Calculated properties

GLLB-SC gives Mo4Te7S [Cm] (+1.5% biaxial strain in the (001) plane) a calculated band gap of 0.96 eV. HSE06@PBE predicts that InGaP2 [Pmn21] (+1.5% shear strain between [001] and [100]) has a calculated band gap of 1.72 eV. As measured, unstrained Ga0.5In0.5P (alloy, F-43m) has a band gap of 1.9 eV (298 K, direct, random alloy (disordered Ga/In)). HSE gives hexagonal CdTe a calculated band gap of 1.21 eV. Measurements on CdTe (P63mc) find a band gap of 1.47 eV (film, UV-Vis absorption). TPSS predicts that Au4Zn [R-3m] (+2.4% biaxial strain in the (0001) plane) has a calculated band gap of 0.00 eV. mBJ predicts that KLaSiS4 [P21/m] has a calculated band gap of 2.95 eV. PW91 predicts that monoclinic BaNCTeCl [P2_1/m] (under biaxial strain of -1.2% in the (100) plane) has a calculated band gap of 2.65 eV. GGA-PBEsol predicts that rhombohedral MoNb3O6 [R3] (+1% biaxial (0001) strain at constant perpendicular cell length) has a calculated band gap of 0.00 eV. r²SCAN gives SnGe5 [C2/m] a calculated band gap of 0.00 eV. HSE gives rock salt GeSe a calculated band gap of 0.23 eV. Experiment gives GeSe (Pnma) a band gap of 1.13 eV (single crystal, room-temperature absorption). HSE gives cubic HfO2 [Fm-3m] (at 16 GPa) a calculated band gap of 5.76 eV. Measurements on HfO2 (amorphous) at ambient pressure find a band gap of 5.7 eV (electron energy loss spectroscopy). LDA gives tetragonal TaVBa2O6 [P4/mmm] a calculated band gap of 0.00 eV. LDA predicts that TaNbWSi6 [P2] has a calculated band gap of 0.00 eV. GGA-PBEsol predicts that rhombohedral GaMn3Li2O8 [R-3m] (shear strain of +2.25% between the [11-20] and [0001] directions) has a calculated band gap of 0.00 eV. GGA-PBE gives monoclinic Zn2GeSiN4 [Pc] (uniaxially strained by +1% along [001]) a calculated band gap of 2.74 eV. LDA+U gives rhombohedral Mg4SSe3 [R3m] a calculated band gap of 2.57 eV. LAK predicts that Y2Al3BN6 [P3m1] has a calculated band gap of 1.60 eV. HSE gives Ga2Al3As5 [R3m] a calculated band gap of 1.98 eV. GGA-PBE predicts that tetragonal Pb5AgLa [P4/mmm] has a calculated band gap of 0.00 eV. PW91 gives orthorhombic BiGaNi2 [Pmn2_1] (uniaxially strained by -1.5% along [001]) a calculated band gap of 0.00 eV. GGA-PBEsol gives tetragonal CuK2Cl4 [P4/mmm] (constrained to the K2PdCl4 lattice) (remark: doubtful: the gap is so narrow that the bands may be crossed or inverted) a calculated band gap of 0.09 eV. GGA-PBEsol predicts that rhombohedral perovskite AlLaO3 (+2.25% [11-20] uniaxial strain, lateral dimensions fixed) has a calculated band gap of 3.73 eV. Experimentally, unstrained AlLaO3 (R-3c) has a band gap of 5.6 eV (single crystal, optical measurement). r²SCAN predicts that monoclinic Au3KS2 [C2/m] (+2.25% [001] uniaxial strain, lateral dimensions fixed) has a calculated band gap of 1.52 eV. PBE0@PBE gives trigonal GaBNP [P3m1] (P = 15 GPa) a calculated band gap of 2.28 eV. r²SCAN+rVV10 gives rhombohedral Nb3W [R-3m] a calculated band gap of 0.00 eV.